Computed values

According to DFT-HSE06, NaSr2Nb5O10 [Pmc21] has a theoretical band gap of 1.95 eV.

According to G0W0 with spin-orbit coupling, In7As5S3 [R3m, no. 160] has a theoretical band gap of 0.90 eV.

Experiment gives MoTe2 (P63/mmc) a band gap of 0.85 eV (ionic gate spectroscopy). At the DFT-HSE06 level, molybdenum ditelluride (MoTe2) [R-3m, no. 166] shows a theoretical band gap of 1.26 eV.

According to r²SCAN+U, Ca3Al2Cr3O12 [Ia-3d] has a theoretical band gap of 1.07 eV.